Simulation summary

According to VASP (PBEsol), Cu3Au-type Cu$_3$Au at Au richness 1 has a mean work function of 5.00 eV, a facet-to-facet variation in work function of 37 meV and an average surface stress f of -0.916 N/m.
At the B3LYP-D3(BJ) energies with OrbMol vibrations in transition-state theory level, BCl2(OCH2CF3), 150 °C shows a base-10 logarithm of the selectivity for oxide of -6.49.
According to the study of doping limits (r²SCAN, against HSE06's band edges), B1 SrSe has a p-type Fermi-level pinning energy above the valence-band maximum of -0.53 eV and an n-type doping limit below the conduction band minimum of -1.35 eV.
According to Quantum ESPRESSO (PBE), a 20 µm thick 3C-AlN layer doped at 5 × 10¹⁵ cm⁻³ has a V$_{BD}$ of 3610 V, a log₁₀ J$_{tun}$ at breakdown of -14.2 A/cm², a field giving 10⁴ impact ionizations per electron per centimeter of 23.6 MV/cm and a hole impact ionization threshold energy of 3.92 eV.
At the r2SCAN meta-GGA level, RaRh (space group P63/mmc) shows a calculated band gap of 0.0 eV.
At the r²SCAN+D4 level, GeS$_2$ (space group No. 137) shows a cell volume per atom of 22 Å³/atom. When GeS2 (I-42d) is measured, the volume is 22.88 Å³/atom (diffraction).
At the r²SCAN+rVV10 level, NiH (space group Fm-3m) shows a ρ of 8.03 g/cm3, an atomisation energy per atom of 3.65 eV/atom and a total DOS at the Fermi energy of 0.37 per eV per atom.
At the DFT (PBE) level, NaW$_2$P$_3$ (space group No. 194) (spin polarisation off) shows a cell volume per atom of 17 Å³/atom.
According to the study of a defect (r²SCAN, against HSE06's band edges, with one trapped carrier's self-interaction removed), a hydrogen interstitial defect (H$_\text{i}$) in Sr$_3$SnS (space group No. 62) has an E$_f$(defect) at E$_F$ = (E$_V$ + E$_C$)/2 for the most favorable chemical potentials of 0.49 eV.
At the r2SCAN meta-GGA level, ZrO2: monoclinic ZrO2 with 3 C and 1 H added, and 2 O removed, in charge state +1, structure 88fd64 shows an energy referenced to the starting point of -6.47 eV.
At the r²SCAN+rVV10 level, Hf2CuSb3 (space group P-4m2) shows a net spin moment of 0.0 μB per atom.
At the DFT code (r²SCAN) level, 500 °C-annealed MoS$_2$ with a WS$_2$ content of 10% and niobium doping of 10^18.5 cm⁻³ (growth conditions: 800 °C, anion share 1, 10^−2 bar hydrogen) (remark: hydrogen from H2 or its compound with the anion, whichever gives it the lower chemical potential) shows a log10 p (cm^-3) of 18.02, an acceptor ionization energy E$_A$ of 0.0992 eV and a chemical-potential supersaturation of -0.889 eV.
At the G₀W₀@r²SCAN level, ZnF2 (space group P-3m1) shows a calculated G₀W₀ gap of 8.44 eV. In experiments on ZnF2 (P42/mnm), the band gap is 7.0 eV.
At the HSE06+D3 level, NaN3 (space group R-3m) shows a cell volume per atom of 14 Å³/atom.
At the r²SCAN+rVV10 level, SrPtAl (space group No. 129) shows a ρ of 7.42 g/cm3, an atomisation energy per atom of 4.85 eV/atom and a total DOS at the Fermi energy of 0.59 per eV per atom.
At the r2SCAN meta-GGA level, ZnIn$_2$Ga$_2$O$_7$ (space group No. 186) shows a net spin moment of 0.0 μB per atom.
At the VASP (LDA) level, 32 nm of Si with 3.2×10²⁰ cm⁻³ P on 5×10¹⁸ cm⁻³ Ga, after 0.0016 s at 1200 °C shows a sheet resistance (R$_{sh}$) of 166 Ω/sq and an electrically active impurity concentration at the surface of 29.2 10¹⁹ cm⁻³.
At the DFT (PBEsol) level, Al3InAs4 on AlGaAsSb at +1% strain, anion first shows an absolute value of the barrier strain of 3.15 %.
At the r2SCAN meta-GGA level, AcPd$_2$Si$_2$ (space group No. 139) shows a cell volume per atom of 19 Å³/atom.
At the r²SCAN+D4 level, LuBiO$_2$Cl$_2$ (space group No. 11) shows a ρ of 7.41 g/cm3 and an energy above the lowest-energy combination of other phases of 11 meV/atom.
At the r2SCAN meta-GGA level, Hf3In2N2 (space group R-3m) shows a ρ of 11.49 g/cm3, an energy above the lowest-energy combination of other phases of 98 meV/atom, an atomisation energy per atom of 5.90 eV/atom and a total DOS at the Fermi energy of 0.51 per eV per atom.
At the r2SCAN meta-GGA level, LuPdAs (space group No. 189) shows a heat of formation of -1.2 eV/atom.
According to r2SCAN meta-GGA, PdH(111) surface (space group No. 225) has a specific surface energy of 0.5 J/m².
At the r2SCAN meta-GGA level, RbGaTe$_2$ (space group No. 140) shows a cell volume per atom of 35 Å³/atom.